{"compound": "AgCu", "space_group": "Pm-3m", "system": "on the lattice of PdCu", "method": "LAK", "remark": "doubtful", "average band velocity magnitude at EF [10⁵ m/s]": 10.98}
{"compound": "MgLaCd2", "space_group": "R-3m", "system": "on the lattice of MgLaAg2", "method": "PBEsol", "DOS within ~0.2 eV of EF [states/eV per atom]": 0.535, "average band velocity magnitude at EF [10⁵ m/s]": 5.374, "direction-averaged Drude plasma frequency [eV]": 4.346, "unscreened plasma energy in the basal plane [eV]": 4.145, "mean ρ0 × λ over crystal directions [10⁻¹⁶ Ω m²]": 15.09, "in-plane ρλ product [10⁻¹⁶ Ω m²]": 17.35}
{"compound": "Pb2Fe2OS2F2", "space_group": "I4/mmm", "system": "-3% biaxial strain in the (001) plane", "method": "r2SCAN", "maximum local spin moment [Bohr magnetons]": 3.358, "E_strained − E_unstrained [meV per atom]": 17.59, "direction-averaged in-plane stress σip (positive for tension) [GPa]": -5.907}
{"compound": "Cd2InN", "space_group": "P63/mmc", "method": "r2SCAN+D3(BJ)", "average volume per atom [Å³ per atom]": 18.6}
{"compound": "AgTlSnClF5", "space_group": "P1", "method": "r2SCAN", "mean electronic dielectric constant ε∞": 2.607, "long-wavelength index of refraction (isotropic average)": 1.615}
{"compound": "TiAu3", "space_group": "Pm-3m", "method": "MACE-MPA-0 (machine-learned potential)", "min. optical phonon freq. at Γ (imag. as negative) [1/cm]": 48.67}
{"compound": "Ru2W3CN4", "space_group": "P3m1", "method": "r2SCAN", "average volume per atom [Å³ per atom]": 10.4}
{"compound": "PdP2 (palladium diphosphide)", "space_group": "C2/c", "method": "PBEsol", "average volume per atom [Å³ per atom]": 16.4}
{"compound": "ZrSn2S6", "space_group": "R-3", "method": "rVV10", "remark": "doubtful: the gap is so narrow that the bands may be inverted", "me* [m₀]": 0.51}
{"compound": "HgZn4S3Se2", "space_group": "R3m", "method": "r2SCAN", "remark": "without LO-TO splitting", "highest phonon wavenumber at q = 0 (without LO–TO splitting) [1/cm]": 333}
{"compound": "InAl2CNO", "space_group": "R-3m", "method": "r2SCAN", "density ρ [g/cm3]": 5.045, "mean nearest-neighbour (NN) spacing [Å]": 1.985, "lattice parameter a [Å]": 3.254, "unit-cell edge length c [Å]": 45.39, "mean bond length between the In site and its 6 nearest neighbours [Å]": 2.318}
{"compound": "La3CoSb", "space_group": "Pm-3m", "method": "MACE-MPA-0 (machine-learned potential)", "Voigt–Reuss–Hill shear modulus [GPa]": 15.82, "Young's modulus (Voigt–Reuss–Hill average) [GPa]": 42.59, "Voigt-Reuss-Hill Poisson ratio ν_VRH": 0.346, "polycrystalline longitudinal elastic wave velocity vl [km s⁻¹]": 3.130, "transverse sound velocity vt of the polycrystalline aggregate [km s⁻¹]": 1.517, "Debye temperature derived from elastic moduli [K]": 165.5}
{"compound": "scheelite-type yttrium orthovanadate", "method": "PBEsol", "average volume per atom [Å³ per atom]": 11.6, "experiment": "YVO4 (I41/amd): volume = 13.28 Å³/atom (diffraction)"}
{"compound": "In2Si2S3O3", "space_group": "P1", "method": "SevenNet-0 (machine-learned potential)", "formation energy [eV atom⁻¹]": -1.18}
{"compound": "LaGdLu2Co4Si4", "space_group": "Imm2", "method": "HISS", "remark": "doubtful: the cell isn't fully relaxed", "calculated bandgap energy [eV]": 0.00}
{"compound": "Co3Ag2Al", "space_group": "C2/m", "method": "r2SCAN", "remark": "doubtful: it includes the strain energy of another functional's geometry", "formation energy [eV atom⁻¹]": 0.16}